Formula; Symmetry; System; Functional; Remark; Result; experimental value
rhombohedral Sc2Ru3Co; R-3m; +2% uniaxial strain parallel to [0001]; HSE06; -; "density of states within about 0.2 eV of the Fermi level 0.422 states/eV per atom; spin polarisation near the Fermi level -22.16 %; largest spin moment on one atom 1.858 μB"; -
monoclinic germanium tetrafluoride; C2/c; -; HSE06+D3; -; volume 16 Å³/atom; GeF4 (I-43m): volume 16.50 Å³/atom (diffraction)
tetragonal Y4Zn4AlPb; P4/m; (100) plane strained biaxially by -0.8%; HSE06; -; "density of states within about 0.2 eV of the Fermi level 0.396 states/eV per atom; energy relative to the unstrained cell 1.393 meV/atom; mean in-plane stress, positive in tension -1.188 GPa"; -
hP12-tungsten diboride; -; -; r2SCAN; -; volume 9 Å³/atom; volume 8.91 Å³/atom (diffraction)
hexagonal mercury telluride; P63/mmc; -; PBEsol; -; volume 34 Å³/atom; HgTe (F-43m): volume 33.70 Å³/atom (diffraction)
Ruddlesden-Popper Ca3Ti2O7; -; external pressure of 5 GPa; r2SCAN; -; theoretical band gap 2.9 eV; Ca3Ti2O7 (Cmc21) at ambient pressure: band gap 3.94 eV (single crystal, 300 K, optical absorption)
rhombohedral CaReF6; R-3; -0.8% uniaxial strain parallel to [0001]; PBEsol; doubtful: the cell may not be fully relaxed; "energy relative to the unstrained cell -0.337 meV/atom; uniaxial stress, positive in tension -0.124 GPa"; -
triclinic SrSbS4; P-1; ε_biax = +3% in the (001) plane, all other strains zero; AK13; -; theoretical band gap 1.7 eV; -
Zr4GeCdC2; P-6m2; -; MS-B86bl; -; volume 17 Å³/atom; -
La2PbI2; R-3m; -; LDA; -; mean electron effective mass 0.35 m_e; -
tetragonal InAl4As4Sb; I-4m2; (001) plane strained biaxially by +0.8%; r2SCAN; -; mean electron effective mass 0.14 m_e; -
rhombohedral RbIn2TiCl6; R3; (0001) plane strained biaxially by -0.75%; MS-B86bl; -; "density of states within about 0.2 eV of the Fermi level 0.493 states/eV per atom; spin polarisation near the Fermi level 100 %; largest spin moment on one atom 0.932 μB"; -
tetragonal CaCo2Sn7; I4/mmm; -; r2SCAN+rVV10; -; volume 22 Å³/atom; -
IrCuZn6; Pmm2; -; MACE-MPA-0 (machine-learned potential); without LO-TO splitting; highest zone-center phonon frequency 197 cm-1; -
orthorhombic Ba2SO; Pmma; -; WC; -; theoretical band gap 1.2 eV; -
Cr3P4; Immm; -; PBEsol; -; theoretical band gap 0.0 eV; -
orthorhombic TiVGe2; Pmm2; (100) plane strained biaxially by -3%; r2SCAN; -; volume 15 Å³/atom; -
rock-salt YN; Fm-3m; -0.75% uniaxial strain along [001]; LDA; doubtful: the gap is so narrow that the bands may be crossed or inverted; theoretical band gap 0.0 eV; unstrained YN (Fm-3m): band gap 1.5 eV
cubic perovskite SrTaO3; Pm-3m; -; AM05; -; volume 13 Å³/atom; -
orthorhombic BaAgCuSe2; Cmme; -; TM; -; volume 23 Å³/atom; -
rutile vanadium dioxide; P42/mnm; -; r2SCAN; -; "lattice constant a 4.540 Å; lattice constant c 2.831 Å; density 4.722 g/cm³; mean distance to the nearest neighbour 1.910 Å; shortest distance from O to its first shell of neighbours 1.910 Å; longest distance from O to its first shell of neighbours 1.928 Å"; a = 4.53, c = 2.869 Å (VO2 (R), rutile, polycrystal), density 4.65 g/cm³ (C4 (rutile type))
tetragonal WMo4Ge3; I4/mcm; -; r2SCAN; -; "density 10.78 g/cm³; mean distance to the nearest neighbour 2.559 Å; lattice constant a 9.835 Å; lattice constant c 5.002 Å; mean distance from the Ge site to its 10 nearest neighbours 2.688 Å"; -
rhombohedral Hg3Zn4Te7; R3m; (0001) plane strained biaxially by -1.5%; r2SCAN; -; volume 31 Å³/atom; -
orthorhombic Zr4VMo5Ir2; Amm2; -; PBEsol; -; theoretical band gap 0.0 eV; -
monoclinic Co3PtGe4; C2/m; -; r2SCAN; -; volume 14 Å³/atom; -
monoclinic In2F3; C2/m; (001) plane strained biaxially by +0.75%; HSE06; -; "longest distance from F to its first shell of neighbours 2.910 Å; strain normal to the (001) plane -0.885 %"; -
Ag3CuSe2; Ibam; -; HSEsol; -; theoretical band gap 0.9 eV; -
orthorhombic TaMnNi5Rh; Pmmm; -1.6% uniaxial strain parallel to [010]; r2SCAN; -; net magnetic moment 0.7 μB/atom; -
tetragonal Ag5FCl4; I4/mmm; -; WC; -; volume 20 Å³/atom; -
orthorhombic Ir2Co3PtAl2; Pmmm; (001) plane strained biaxially by +1%; PBEsol; -; "density of states within about 0.2 eV of the Fermi level 1.210 states/eV per atom; spin polarisation near the Fermi level -28.17 %; largest spin moment on one atom 1.591 μB; energy relative to the unstrained cell 1.850 meV/atom; mean in-plane stress, positive in tension 2.247 GPa"; -
orthorhombic RhCo2Ni; Pmm2; -; PBEsol; -; "density of states within about 0.2 eV of the Fermi level 1.012 states/eV per atom; mean Fermi velocity 2.831 10⁵ m/s; spin polarisation near the Fermi level -34.32 %; shear modulus (Hill average) 111.4 GPa; Young's modulus (Hill average) 289.2 GPa; largest spin moment on one atom 1.759 μB"; -
trigonal Sn3Bi2Se6; P-31m; -; LDA; doubtful: it includes the strain energy of another functional's geometry; formation energy -0.3 eV/atom; -